Computed values

SiSn (space group P63mc) | HSE06@PBE | calculated Eg^dir: 0.682 eV
(010)-oriented monoclinic KO3Cl surface, 8.4 Å film | PBEsol+D3(BJ) | calculated Eg^dir: 4.583 eV; vs measured: bulk KO3Cl (P21/m): band gap 8.0 eV (reflection and photoemission yield spectra)
ilmenite-type LiAsO3 (space group R-3), (11-20) surface, 9.6 Å film | DFT (PBE) | calculated Eg^dir: 2.953 eV
MgZn3O4 (space group Amm2) | DFT (PBEsol) | calculated Eg^dir: 1.168 eV; vs measured: MgZn3O4 (alloy, P63mc): band gap 3.83 eV (film, optical absorption)
BiSb3Se2Te4 (space group Pm), two-dimensional structure, 1 layer | PBE+D3 | calculated Eg^dir: 0.912 eV
zinc tungstate (space group C2/c) | HSE06@PBE | calculated Eg^dir: 5.322 eV
GeSi2 (space group P3m1) | HSEsol | calculated Eg^dir: 1.779 eV
aluminum antimonide | HSE06@PBE | calculated Eg^dir: 1.964 eV; vs measured: smallest direct gap 2.21 eV (298 K)
WMoS2Se2 (space group Cm) | HSE06@PBE | calculated Eg^dir: 1.872 eV; vs measured: WMoS2Se2 (alloy, P63/mmc): optical gap 1.74 eV (nanostructure, UV-Vis absorbance)
WMoSe4 (space group Pmma), sheet, 4 layers | hybrid DFT (HSE06) | calculated Eg^dir: 1.718 eV; vs measured: bulk WMoSe4 (alloy, P63/mmc): smallest direct gap 1.56 eV (optical absorption at room temperature)
tin dioxide, slab cut parallel to the (110) plane, about 7 Å thick, with Hf for the outermost Sn | HSEsol | calculated Eg^dir: 3.118 eV
LiGaS2 (space group R3m), (11-20) surface, 7.2 Å film | HSE06@PBE | calculated Eg^dir: 4.158 eV; vs measured: bulk LiGaS2 (orthorhombic Pna21): band gap 4.15 eV (single crystal, optical absorption)